Simulation summary

* K-Pd compound K2Pd in P6/mmm, no. 191: WC heat of formation 0.3 eV atom⁻¹
* SrSiTaVO8 in P3, no. 143: hybrid DFT (HSE06) (remark: doubtful) harmonic average of the effective mass of holes over crystal directions 1.923 mₑ
* rosiaite-type NiSb2O6 in P-31m, no. 162: DFT (r2SCAN) volume 11 Å³/atom
* P2-type NaCoO2, +4.5% [1-100]/[0001] shear strain: DFT (PBEsol) (remark: doubtful) electron band mass 1.05 mₑ
* C8H7BrS2 in P-1, no. 2: HSE06+D3 volume 13 Å³/atom
* barium tantalum sulfide (BaTa2S6) in C2/m, no. 12, (100) plane strained biaxially by +2%, remaining dimensions unchanged: DFT (PBEsol) calculated minimum direct energy gap 1.210 eV
* N in P42/mnm: DFT (LDA) volume 17 Å³/atom
* SnGe3Se3Te in Pm, no. 6, +2.25% [010]/[100] shear strain: DFT (LDA) (remark: doubtful: the gap is so narrow that the bands may be inverted) electron band mass 0.15 mₑ
* Mn2Al3Ga3 in Cmm2: PET-OMat-S (machine-learned potential) (remark: without LO-TO splitting) ω_max(Γ) 394 cm^-1
* MgZnHfO4 in Cm: hybrid DFT (HSE06) calculated bandgap energy 4.9 eV
* C4H9AsO4S in Pc, no. 7: rVV10 (remark: doubtful) harmonic average of the effective mass of holes over crystal directions 1.669 mₑ
* Zr-Ti-Cu compound Zr2TiCu3 in P4/mmm, no. 123: hybrid DFT (HSE06) heat of formation -0.1 eV atom⁻¹
* Ti-Pt-Al compound Ti2PtAl3 in P63/mmc, no. 194, +2% (0001) biaxial strain: MS-B86bl (remark: doubtful) magnetization M 0.4 μ_B/atom
* Co2BiAsS2 in P21: PBEsol+U electron band mass 1.82 mₑ
* Rb8SeSTe2 in P2/m, no. 10: hybrid DFT (HSE06) heat of formation -1.1 eV atom⁻¹
* CrB-type MnB, (010) plane strained biaxially by +1.6%, remaining dimensions unchanged: HISS average DOS within approximately ±0.2 eV of the Fermi level 0.242 states/eV per atom, DOS spin polarization near E_F -22.37 %, highest spin magnetic moment among all atomic sites 2.982 Bohr magnetons
* Ca-Zr-Mo compound CaZr2Mo in P4/mmm, no. 123: WC (remark: doubtful: it includes the strain energy of another functional's geometry) heat of formation 0.1 eV atom⁻¹
* B2 CoGa in Pm-3m, no. 221: BLYP volume 13 Å³/atom [lab value: volume = 11.92 Å³/atom (diffraction)]
* Rh-Co-Ir-Al compound RhCo2Ir2Al5 in P4/mmm, no. 123: hybrid DFT (HSE06) magnetization M 0.2 μ_B/atom
* TaPtS2Se2 in P2/m: HSE06+D3(BJ) calculated bandgap energy 0.0 eV
* Si4CSn3 in Pmm2, no. 25, +2% (001) biaxial strain: PET-MAD-S 1.6 (machine-learned potential) E(ε) − E(0) 6.155 meV atom⁻¹, mean in-plane normal stress in the tension-positive convention 2.180 GPa
* Ti-Bi compound Ti7Bi in I4/mmm, no. 139: rMS-RPBEl (remark: doubtful: it includes the strain energy of another functional's geometry) heat of formation -0.1 eV atom⁻¹
* MnFeSe2F2 in Pm, no. 6: rev-vdW-DF2 magnetization M 1.1 μ_B/atom
* Zr4S5Se2Te in P3m1: GFN1-xTB (tight binding) (remark: doubtful: it relaxed to a cell whose proportions differ from the given one's by over 8%) average DOS within approximately ±0.4 eV of the Fermi level 0.882 states/eV per atom